DFT results

Within HSE06, SrMgZn2Ga (space group Imm2) is found to have a density of states within about 0.2 eV of the Fermi level of 0.444 states/eV per atom.
Within PBEsol, NaAgCl6 (space group R-3) is found to have an elastic constant C11 of 29.07 GPa, an elastic constant C12 of 18.35 GPa, an elastic constant C13 of 13.66 GPa, an elastic constant C33 of 27.83 GPa and an elastic constant C44 of 2.53 GPa.
SrLaAu4 (space group Cmmm) was studied in r²SCAN+D3(BJ)-ATM, where its volume equals 24.7 Å³ per atom.
Li4HgN2 (space group R-3m) was studied in PET-OMAD-S (machine-learned potential), where its elastic constant C44 equals 39.35 GPa, its Poisson's ratio (Hill average) equals 0.217, its longitudinal speed of sound in a polycrystal equals 4.796 km/s, its transverse speed of sound in a polycrystal equals 2.882 km/s and its elastic Debye temperature equals 428.6 K.
Within r2SCAN, A15 V3Sn is found to have a lowest optical phonon at the zone centre (negative if imaginary) of 95.06 cm⁻¹.
TiCo3Zn2 (space group P4/mmm) was studied in PBEsol, where its volume equals 11.7 Å³ per atom.
beta-tungsten diphosphide (+2% biaxial strain in the (100) plane) was studied in mTASK, where its density of states within about 0.2 eV of the Fermi level equals 0.144 states/eV per atom.
BaPd2Sn2 (space group C2/m) (+0.8% uniaxial strain along [100]) was studied in MACE-MPA-0 (machine-learned potential), where its energy relative to the unstrained cell equals 0.252 meV/atom and its uniaxial stress, positive in tension equals 0.384 GPa.
Within r2SCAN, Mg3N2 (magnesium nitride) (space group R-3c) is found to have a volume of 11.9 Å³ per atom.
wolframite-type nickel molybdate (space group P2/c) (-3% biaxial strain in the (001) plane, other dimensions held) was studied in PBEsol (remark: not the ground state), where its largest spin moment on one atom equals 1.393 μB, its energy relative to the unstrained cell equals 23.71 meV/atom and its mean in-plane stress, positive in tension equals -13.30 GPa. Measurements on unstrained NiMoO4 (C2/m) find an ordered moment of 1.62 μB (for Ni, 1.5 K, neutron powder diffraction).
Within HSE06, epsilon-triiron nitride is found to have a calculated band gap of 0.00 eV.
Within HSE06, IrRhAgGa (space group F-43m) is found to have a calculated band gap of 0.00 eV.
Within PBEsol, KLaO2 (space group P63/mmc) is found to have a lowest optical phonon at the zone centre (negative if imaginary) of 35.56 cm⁻¹, a mean electronic relative permittivity of 3.754, a long-wavelength refractive index (mean over directions) of 1.938 and a birefringence (extraordinary less ordinary index) of -0.214.
Within optPBE-vdW, PdAl2 (space group I4/mmm) is found to have a formation energy of -0.57 eV per atom.
Within PET-OMat-S (machine-learned potential), In3Al2N3Sb2 (space group R3m) is found to have a volume of 19.9 Å³ per atom.
TaNi (space group P4/nmm) was studied in HSE06, where its elastic constant C13 equals 173.7 GPa, its elastic constant C33 equals 347.6 GPa, its elastic constant C44 equals 113.3 GPa, its Poisson's ratio (Hill average) equals 0.315, its longitudinal speed of sound in a polycrystal equals 5.067 km/s and its transverse speed of sound in a polycrystal equals 2.635 km/s.
Within PBEsol, LiTa2NbO8 (space group C2) (remark: doubtful: the cell isn't fully relaxed) is found to have a bulk modulus of 110 GPa.
Li2ScMnSe4 (space group P2/m) was studied in r2SCAN, where its magnetic moment equals 0.50 μB per atom.
Within WC, AlB2N3 (space group I-4m2) is found to have a calculated band gap of 3.15 eV.
Within PBEsol, YMoN3 (space group Ama2) (-0.75% biaxial strain in the (010) plane) is found to have a volume of 14.2 Å³ per atom.
Within PBEsol, Na2AgTlBr5Cl (space group P1) is found to have a transverse speed of sound in a polycrystal of 1.193 km/s and an elastic Debye temperature of 131.8 K.
Within PET-OMat-S+D3(BJ) (machine-learned potential), Sn3Si2Ge (space group Imm2) (-1% biaxial strain in the (001) plane) is found to have a lowest optical phonon at the zone centre (negative if imaginary) of 56.55 cm⁻¹.
β-cristobalite silica (space group I-42d) was studied in r2SCAN, where its shear modulus (Hill average) equals 32.63 GPa, its Young's modulus (Hill average) equals 67.47 GPa, its elastic constant C11 equals 89.21 GPa, its elastic constant C12 equals -43.93 GPa, its elastic constant C13 equals 14.47 GPa and its elastic constant C33 equals 89.19 GPa. Measurements on SiO2 (amorphous, silica glass) find a shear modulus of 31.2 GPa. Measurements on SiO2 (amorphous, vitreous silica) find a Young's modulus of 72 GPa.
Within r2SCAN, TiNiIn (space group P63/mmc) (on the lattice of TiPtIn) is found to have a mean distance to the nearest neighbour of 2.716 Å and a mean distance from the Ni site to its 11 nearest neighbours of 2.883 Å.
Within rMS-RPBEl, PbSiO3 (lead metasilicate) (space group Pm-3m) (-3% biaxial strain in the (001) plane) is found to have a volume of 10.2 Å³ per atom. Measurements on unstrained PbSiO3 (P2/c) find a volume of 14.79 Å³/atom (diffraction).
Within rVV10, alpha-arsenic selenide (-1% uniaxial strain along [001]) is found to have a calculated smallest direct gap of 1.237 eV. In experiments on unstrained As2Se3 (phase not stated), the smallest direct gap is 2.2 eV (single crystal, optical absorption and photoconduction).
Within PBEsol, Na2PdS2 (space group Immm) is found to have a calculated smallest direct gap of 1.203 eV.
ScI3 (scandium iodide) (space group R-3) (+3% biaxial strain in the (0001) plane) was studied in HSE06+D3 (remark: without LO-TO splitting), where its highest zone-center phonon equals 250 cm⁻¹.
ZrNbRu (space group I4mm) was studied in PBEsol, where its lowest optical phonon at the zone centre (negative if imaginary) equals 152.5 cm⁻¹.
Within HSE06, Y2Ir3Ga (space group R-3m) is found to have a density of states within about 0.4 eV of the Fermi level of 0.428 states/eV per atom.
Within HSE06, MgCdPd3Si (space group R3m) (-0.8% uniaxial strain along [1-100]) is found to have a density of states within about 0.2 eV of the Fermi level of 0.141 states/eV per atom, an energy relative to the unstrained cell of 0.479 meV/atom and a uniaxial stress, positive in tension of -1.201 GPa.
In5GaAs6 (space group P3m1) was studied in PET-MAD-S 1.6 (machine-learned potential), where its mean lattice thermal conductivity at 300 K equals 15.64 W/(m K), its lattice thermal conductivity across the c axis at 300 K equals 16.08 W/(m K), its lattice thermal conductivity along the c axis at 300 K equals 14.76 W/(m K) and its mean lattice thermal conductivity at 300 K with a single isotope of each element equals 15.68 W/(m K).